Calculated properties

At the DFT (r2SCAN) level, PdCuGe24Si32P6 in P1, #1 (remark: the magnetic order is undecided) shows a maximum local moment m_max of 0.10 μB and a spontaneous magnetization of 0.01 T. At the DFT (r2SCAN) level, Zr3TaZn8 in R3m shows a maximum local moment m_max of 0.73 μB, a spontaneous magnetization of 0.00 T, a magnitude of the spin polarization at the Fermi level of 0.00 % and an energy change from FM to the most stable non-FM ordering of -12 meV per magnetic atom. According to r²SCAN+rVV10, TiV2O4 in C2/m, #12 has a maximum local moment m_max of 1.76 μB, a spontaneous magnetization of 0.00 T and an energy change from FM to the most stable non-FM ordering of -200 meV per magnetic atom. At the DFT (r2SCAN) level, CeAuAl3 in I4mm, #107 (remark: the magnetic order is undecided) shows a maximum local moment m_max of 0.96 μB, a spontaneous magnetization of 0.00 T, a magnitude of the spin polarization at the Fermi level of 0.00 % and an energy change from FM to the most stable non-FM ordering of -1 meV per magnetic atom. In experiments on it, the ordered moment is 1.05 μB (tetragonal BaNiSn3-type, for Ce, 0.3 K, neutron powder diffraction).